orthorhombic perovskite SmNiO3: calculated and measured properties

Volume: calculated: PBE 11.16 Å³/atom; PBE+U 11.36 Å³/atom; r2SCAN 10.83 Å³/atom; r²SCAN+U 10.95 Å³/atom | lab: 10.96 Å³/atom (diffraction); 10.96 Å³/atom (diffraction)
Bulk modulus: calculated: PBE 169 GPa; r²SCAN+U 179 GPa | lab: 167 GPa (powder, synchrotron XRD in a diamond anvil cell)